DFT results

- MgZrCoIn (space group F-43m): HSEsol V/N 16 Å^3/atom
- AgLiAl2Te4 (space group I-4): PET-OMat-S (machine-learned potential) V/N 31 Å^3/atom
- rhombohedral Ga2AlB2P5 (space group R3m), uniaxial strain ε = +1% along [0001]: GGA-PBEsol V/N 17 Å^3/atom
- orthorhombic FePd3 (space group Pmmn), ferromagnetic alignment: SOGGA V/N 14 Å^3/atom
- CoAuAgIn (space group I-4m2), at 6 GPa: r²SCAN+rVV10 (remark: doubtful) V/N 16 Å^3/atom
- orthorhombic HfMnCoPt (space group Pmmm), (001) biaxial strain, ε = +0.5%: GGA-PBEsol V/N 14 Å^3/atom
- Cu2ZnGeTe4 (space group I-4), at 4.5 GPa: PET-OMAD-S (machine-learned potential) V/N 25 Å^3/atom
- monoclinic RbCuAg2Se2 (space group C2/m): PET-OMat-S (machine-learned potential) V/N 32 Å^3/atom
- tetragonal FePt3Ni12 (space group P4/mmm), at 2 GPa: EAM (force field) V/N 11 Å^3/atom
- tetragonal TaTi (space group P4/nmm), (100) biaxial strain, ε = -3%: BEEF-vdW V/N 17 Å^3/atom
- ε-NbN, at 1.5 GPa: GGA-PBEsol V/N 11 Å^3/atom [observed: NbN (Fm-3m) at ambient pressure: volume 10.47 Å³/atom (diffraction)]
- monoclinic BaV3O8 (space group C2/m): SevenNet-0 (machine-learned potential) V/N 16 Å^3/atom
- V2Al (space group Cmcm): r²SCAN V/N 14 Å^3/atom
- monoclinic Ba2Mn2Rh2As3P (space group C2), at 3 GPa: r²SCAN V/N 20 Å^3/atom
- monoclinic BaAg2IrF8 (space group P2/m): GGA-PBEsol V/N 15 Å^3/atom
- tetragonal InSc4N5 (space group I4/m): GGA-PBEsol V/N 11 Å^3/atom
- Li4Nb4SO7 (space group Cm), +1.5% biaxial strain in the (001) plane: r²SCAN V/N 11 Å^3/atom
- TaNbS8 (space group P422): r²SCAN V/N 19 Å^3/atom
- monoclinic Pb2Sn3HgTe6 (space group C2/m), uniaxial strain ε = -2.4% along [010]: GGA-PBEsol V/N 31 Å^3/atom
- tetragonal MgGa2 (space group I4/mmm): DFT-LDA V/N 18 Å^3/atom [observed: MgGa2 (P63/mmc): volume 19.01 Å³/atom (diffraction)]
- tetragonal NbMoAl6 (space group P4/mmm), uniaxial strain ε = -1.5% along [001]: GGA-PBEsol V/N 15 Å^3/atom
- tetragonal Ru4FeAl3 (space group P4/mmm), uniaxial strain ε = -1.5% along [001]: PET-OMat-S (machine-learned potential) V/N 13 Å^3/atom
- cubic Ba3SiO (space group Pm-3m): rSCAN V/N 31 Å^3/atom
- tetragonal Ba2InO3F (space group P4/nmm): r²SCAN V/N 17 Å^3/atom